First-principles data

wurtzite-stannite copper zinc silicon sulfide by r²SCAN -> length of lattice vector a 7.316 Å, b lattice parameter 6.412 Å, lattice constant c 6.120 Å [experimental value: a = 7.437, b = 6.4, c = 6.139 Å (single crystal, 296 K, single-crystal X-ray diffraction, on the paper's own axes)]
ErPdSb (space group F-43m) by optB86b-vdW -> stiffness matrix element C33 154 GPa, stiffness matrix element C44 50.7 GPa, stiffness matrix element C66 50.7 GPa
niobium triselenide (NbSe3) (space group P2_1/m, No. 11) by SCAN -> B_0 34 GPa
CdCl2-type nickel(II) chloride by vdW-DF-cx -> length of lattice vector a 3.431 Å, lattice constant c 17.095 Å [experimental value: a = 3.47 Å]
sodium triborate (NaB3O5) (space group P2_1/c, No. 14) by r²SCAN -> length of lattice vector a 8.921 Å, b lattice parameter 11.084 Å, lattice constant c 12.066 Å, β 90.32 degrees
rutile MgF2 (space group P42/mnm) by GGA-PBEsol -> high-frequency dielectric constant ε_∞ 2.04 [experimental value: electronic permittivity = 1.9 (rutile)]
Eu2ZnGe2OS6 (space group P-42_1m, No. 113) by r²SCAN0 -> magnetization M 1.17 μB per atom
manganese metasilicate (MnSiO3) (space group P2_1/c, No. 14) by optB88-vdW -> B_0 85 GPa [experimental value: bulk modulus = 102 GPa (clinopyroxene P21/c)]